First-principles data

Compound, Symmetry, Case, Theory, Remark, Result, expt.
diamond cubic tin, -, P = 3 GPa, GFN1-xTB (tight binding), -, bulk elastic modulus 71 GPa, Sn (Fd-3m) at ambient pressure: bulk modulus 42.5 GPa (semiconducting form)
Mn2AlAs3, P-6m2, -, GGA-PBEsol, -, net magnetization 0.98 μB per atom, -
Ta3N5, Imm2, -, HSE06@PBE, -, computed smallest direct gap 2.664 eV, -
Fe2Pt3Pd3, #99, -, r2SCAN meta-GGA, doubtful: it includes the strain energy of another functional's geometry, ΔH_f -0.22 eV atom⁻¹, -
Sn2GeSeTe2, #156, -, PBE0@PBE, -, computed band-gap energy 1.05 eV, -
InGaScAlS6, Cm, -, GGA-PBE, -, volume 20.8 A^3/atom, -
ErHgSn, #216, -, r2SCAN meta-GGA, -, D(E) averaged from about 0.2 eV below to about 0.2 eV above E_F 2.804 states/eV per atom; avg. Fermi velocity v_F 1.269 10⁵ m/s; near-E_F spin polarization -81.06 %; largest on-site spin moment 2.576 Bohr magnetons, -
Cd3Se2Te, #36, (010) plane strained biaxially by -2%, bond-order (force field), -, strain energy per atom 5.772 meV atom⁻¹; direction-averaged in-plane stress σ_ip (positive for tension) -1.606 GPa, -
Y2Ge2O5, #164, with the lattice vectors of Sc2Ge2O5, rVV10, -, mean nearest-neighbour (NN) spacing 2.248 Å; average distance from the Y site to its 3 nearest neighbors 2.096 Å, -
copper gallium oxide (CuGaO2), #156, -, MACE-MPA-0 (machine-learned potential), -, bulk elastic modulus 39 GPa, "CuGaO2 (delafossite, R-3m): bulk modulus 202 GPa (powder)"
Zr2Ti2CrN5, #71, under uniaxial strain of +1.5% in the [100] direction, GGA-PBEsol, -, unit-cell parameter a 3.124 Å; b-axis length 4.357 Å; lattice parameter c 15.27 Å; ρ 6.393 g/cm^3; mean nearest-neighbour (NN) spacing 2.141 Å; shortest Cr nearest-neighbour distance 2.159 Å, -
Cr2TeO6, #136, (001) plane strained biaxially by -0.75%, MACE-MPA-0 (machine-learned potential), not the ground state, strain energy per atom 1.212 meV atom⁻¹; direction-averaged in-plane stress σ_ip (positive for tension) -2.419 GPa, -